Simulation summary

orthorhombic ordered Si0.5Ge0.5 in Imm2, No. 44 by PET-MAD-S 1.6 (machine-learned potential) -> formation energy 0.00 eV per atom
rhombohedral MnS2 in R-3m, No. 166 by rev-vdW-DF2 -> formation energy -0.67 eV per atom; vs experiment: MnS2 (hauerite, Pa-3): formation enthalpy = -223.8 kJ/mol (298 K)
monoclinic Sb2I2F11 in C2, No. 5 by DFT (LDA) (remark: doubtful: it includes the strain energy of another functional's geometry) -> formation energy -2.18 eV per atom
rhombohedral VTi3C2N2 in R3m, No. 160 by DFT (r2SCAN) -> formation energy -1.37 eV per atom
CsRbMnCl4 in I4mm, spins ferromagnetic by DFT (r2SCAN) (remark: doubtful: it includes the strain energy of another functional's geometry) -> formation energy -2.02 eV per atom
A15 V3Sb in Pm-3n by DFT (LDA) (remark: doubtful: it includes the strain energy of another functional's geometry) -> formation energy -0.21 eV per atom
triclinic Ta4O5S5 in P-1, No. 2 by MACE-MPA-0 (machine-learned potential) (remark: doubtful: it relaxed to a cell whose proportions differ from the given one's by over 8%) -> formation energy -1.66 eV per atom
monoclinic Cd4N6ICl in C2, No. 5 by DFT (r2SCAN) -> formation energy 0.39 eV per atom
rhombohedral SnPb in R-3m, No. 166, started as R3m by WC -> formation energy 0.12 eV per atom
trigonal ordered Ge0.875Sn0.125 in P3m1, No. 156 by revTPSS (remark: doubtful: it includes the strain energy of another functional's geometry) -> formation energy 0.04 eV per atom
HfSn2GeO8 in Cm by DFT (LDA) (remark: doubtful: it includes the strain energy of another functional's geometry) -> formation energy -2.35 eV per atom
trigonal AlYBN3 in P3m1, No. 156 by MACE-MPA-0 (machine-learned potential) -> formation energy -0.72 eV per atom
orthorhombic Cu2Cd3Mg3O8 in Pmm2, No. 25 by DFT (PBE) -> formation energy -1.45 eV per atom
tetragonal CoFeMn2V2Ti2 in P4mm, No. 99 by DFT (PBEsol) -> formation energy -0.34 eV per atom
cubic AlInO3 in Pm-3m, No. 221 by SevenNet-l3i5 (machine-learned potential) -> formation energy -1.85 eV per atom
β-quartz SiO2 by r2SCAN+D3(BJ) -> formation energy -3.03 eV per atom; vs experiment: SiO2 (low quartz (α-quartz), P3121): formation enthalpy = -910.9 kJ/mol (298 K)
NbMoS2Se2 in P3m1 by rev-vdW-DF2 -> formation energy -0.92 eV per atom
TiPt3Si4 in Pm by DFT (PBEsol) (remark: doubtful: it includes the strain energy of another functional's geometry) -> formation energy -0.65 eV per atom
Mn2FePtNi4 in Pmm2 by DFT (PBEsol) -> formation energy -0.08 eV per atom
hexagonal AlTiNbC in P-6m2, No. 187 by DFT (PBE) (remark: doubtful: it includes the strain energy of another functional's geometry) -> formation energy -0.69 eV per atom
cubic BiZrCaKO6 in F-43m, No. 216 by DFT (PBEsol) -> formation energy -2.24 eV per atom
SnPbSSe in R3m by DFT (r2SCAN) -> formation energy -0.53 eV per atom
orthorhombic SnZr4Hf3 in Pmm2, No. 25 by MACE-MPA-0 (machine-learned potential) -> formation energy -0.11 eV per atom
cubic HfSrO3 in Pm-3m, No. 221 by SevenNet-l3i5 (machine-learned potential) -> formation energy -3.37 eV per atom; vs experiment: HfSrO3 (Pnma): formation enthalpy = -3.697 eV/atom (298 K, Kubaschewski's thermochemical tables)